Simulation summary

According to GGA-PBEsol, ZrTiNb4N6 in C2 (at 6 GPa) has a mean atomic volume of 10 Å³/atom.
According to PET-MAD-S 1.6 (machine-learned potential), GaAlIn4Sb6 in P3m1 has a mean atomic volume of 33 Å³/atom.
According to AM05, AlBaSi in P-6m2 has a mean atomic volume of 27 Å³/atom.
According to GGA-PBE, PtRh in R-3m (+1.6% biaxial strain in the (0001) plane) has a mean atomic volume of 15 Å³/atom.
According to r²SCAN, WSiC2 in Pm (+1% uniaxial strain along [010]) has a mean atomic volume of 12 Å³/atom.
As measured, Co5La (P6/mmm) has a volume of 14.96 Å³/atom (diffraction). At the GGA-PBE level, CaCu5-type Co5La in P6/mmm shows a mean atomic volume of 14 Å³/atom.
In the lab, SiO2 (P3221) at ambient pressure shows a volume of 12.56 Å³/atom (298 K, diffraction). At the PET-OMat-S (machine-learned potential) level, pyrite-type silicon(IV) oxide (at 8 GPa) shows a mean atomic volume of 7 Å³/atom.
According to PET-OMAD-S (machine-learned potential), SnCrO5 in Pm has a mean atomic volume of 12 Å³/atom.
According to PET-OMAD-S (machine-learned potential), ordered Sn0.5Ge0.5 in F-43m has a mean atomic volume of 29 Å³/atom.
At the MACE-MPA-0+D3(BJ) (machine-learned potential) level, Ba2OCl2 in Cmmm shows a mean atomic volume of 28 Å³/atom.
According to GGA-PBE, ordered Ta0.5Nb0.5C in R-3m has a mean atomic volume of 11 Å³/atom.
According to PET-OMat-S (machine-learned potential), GaAl2BN4 in Aem2 has a mean atomic volume of 10 Å³/atom.
At the SevenNet-l3i5+D3(BJ) (machine-learned potential) level, PbGeSi2O8 in C2 shows a mean atomic volume of 15 Å³/atom.
At the GGA-PBE level, Ni7PdGe7Si in Pm shows a mean atomic volume of 14 Å³/atom.
At the PBE+U level, Pb3Mn2O7 in I4/mmm shows a mean atomic volume of 13 Å³/atom.
According to r²SCAN, CuCaGeSe3 in P-6 has a mean atomic volume of 23 Å³/atom.
According to rev-vdW-DF2, Mn2P2S3Se3 in R3 (+1% biaxial strain in the (0001) plane) has a mean atomic volume of 22 Å³/atom.
According to PBE+U, Sr3GaVO7 in I4mm has a mean atomic volume of 13 Å³/atom.
At the GGA-PBEsol level, SnZrS2 in R-3m (at 1 GPa) shows a mean atomic volume of 21 Å³/atom.
At the RPBE level, MoW2Si6 in C222 shows a mean atomic volume of 14 Å³/atom.
According to PET-OMat-S (machine-learned potential), NiPtMn2Sb2 in P-62m has a mean atomic volume of 18 Å³/atom.
Experiment gives PtSe2 (P-3m1) a volume of 20.18 Å³/atom (diffraction). According to PBE+D3(BJ), 1T-PtSe2 in P-3m1 has a mean atomic volume of 20 Å³/atom.
According to GGA-PBE, RuHfN2 in P4/mmm has a mean atomic volume of 11 Å³/atom.
At the MACE-MPA-0 (machine-learned potential) level, ZnSn4S5 in I4/mmm shows a mean atomic volume of 25 Å³/atom.